DFT-PBEsol run on ordered Ga0.5Al0.5N (No. 31) finished: calculated bandgap energy = 2.8 eV
PBE+D3(BJ) run on (100)-oriented ordered Si0.5Ge0.5O2 surface (No. 113), 6.5 Å thick layer finished: calculated bandgap energy = 2.9 eV
DFT-r2SCAN run on (110)-oriented LiAsSe2 surface (No. 12), 16.2 Å thick layer finished: calculated bandgap energy = 0.3 eV [experiment: bulk LiAsSe2 (Cc): band gap = 1.11 eV (powder)]
DFT (LDA) run on ordered Sc0.5Al0.5N (No. 187) finished: calculated bandgap energy = 1.6 eV
PBE0@PBE run on BiSb3Se2Te4 (No. 8), two-dimensional structure, 2L finished: calculated bandgap energy = 1.1 eV
DFT-r2SCAN run on alpha-ZrSi (Pnma), (001) surface, 10.6 Å film finished: calculated bandgap energy = 0.0 eV [experiment: bulk ZrSi (B27, Pnma): band gap = 0 eV (metallic, no gap)]
optB88-vdW run on Li3AgBe4P4 (No. 107) finished: calculated bandgap energy = 1.0 eV
DFT-PBE run on ScSbSTe2 (No. 8), two-dimensional structure, 1 monolayer finished: calculated bandgap energy = 0.3 eV
DFT-r2SCAN run on (100)-oriented LaGeSn surface (No. 119), 6.5 Å thick layer finished: calculated bandgap energy = 0.0 eV
DFT (LDA) run on ordered NiGaS2Br0.5Cl1.5, two-dimensional structure finished: calculated bandgap energy = 0.0 eV
GW (G₀W₀@PBE) run on ordered Si0.5Ge0.5C (No. 115) finished: calculated bandgap energy = 2.2 eV
LAK run on TaTiNb2O8 (No. 47) finished: calculated bandgap energy = 0.0 eV
DFT-r2SCAN run on PdAs2, film, in (001) orientation,, thickness of about 9 Å, with substitution of the outermost As by Sb finished: calculated bandgap energy = 0.0 eV
DFT-PBE run on Rh2CoNiTi2Al2 (No. 65) finished: calculated bandgap energy = 0.0 eV
HSE06@PBE run on B4 MgSe finished: calculated bandgap energy = 3.6 eV [experiment: MgSe (zinc blende, F-43m): band gap = 4.05 eV (300 K)]
DFT-PBEsol run on ordered Hf0.25Zr0.75O2 (No. 121) finished: calculated bandgap energy = 4.1 eV